Crystal & Space group & System & Theory & Curie-Weiss temperature by the fit to orders [K] & Magnon bandwidth by the fit to orders [meV] & experiment \\
\hline
CrSBr & F-43m & transition: Curie & r2SCAN+rVV10 fit to orders & 215 & 56 & CrSBr (Pmmn): highest magnon energy 45 meV (roughly, by inelastic neutron scattering, on single crystals) \\